Computed values

SbNS2Cl6 in Immm, at 1 GPa | PET-OMat-S+D3(BJ) (machine-learned potential) | volume 24 Å³ per atom [measured: SbNS2Cl6 (Immm) at ambient pressure: volume = 26.22 Å³/atom (diffraction)]
monoclinic Ba5SrS2Se4 in C2/m, monoclinic | HSE06 hybrid DFT | volume 34 Å³ per atom
rhombohedral Be2Zn3S4Te in R3m, rhombohedral | PET-OMAD-S (machine-learned potential) | volume 19 Å³ per atom
trigonal Sn2PtSe6 in P-31m, trigonal | rev-vdW-DF2 | volume 26 Å³ per atom
tetragonal CaZnO2 in P4/mmm, tetragonal | DFT (PBEsol) | volume 12 Å³ per atom
PdCl4 in I41md | PET-MAD-S 1.6 (machine-learned potential) | volume 23 Å³ per atom
rhombohedral SrVF6 in R-3m, rhombohedral, (11-20) biaxial strain, ε = -1% | r²SCANh | volume 12 Å³ per atom
trigonal MoAlSi in P3212, trigonal | rSCAN | volume 14 Å³ per atom
Ga2Se2Te in I41md | DFT (PBEsol) | volume 28 Å³ per atom [measured: volume = 28.26 Å³/atom (diffraction)]
BeO in F-43m | DFT-LDA | volume 7 Å³ per atom [measured: BeO (P63mc): volume = 6.90 Å³/atom (diffraction)]
Sc2ZrPd3 in Immm | PET-OMat-S (machine-learned potential) | volume 19 Å³ per atom
CsTlCu2Br4 in I222 | r²SCAN+SOC | volume 35 Å³ per atom
cubic Ba2HfZrO6 in Fm-3m, cubic, (001) biaxial strain, ε = -1% | HSE06 hybrid DFT | volume 14 Å³ per atom
monoclinic CrAgSe4 in P2/m, monoclinic | MACE-MPA-0 (machine-learned potential) | volume 24 Å³ per atom
In3Al2GaSb6 in P31m, +1.5% biaxial strain in the (0001) plane | DFT (PBEsol) | volume 32 Å³ per atom
hexagonal InAgZn in P-6m2, hexagonal | LAK | volume 21 Å³ per atom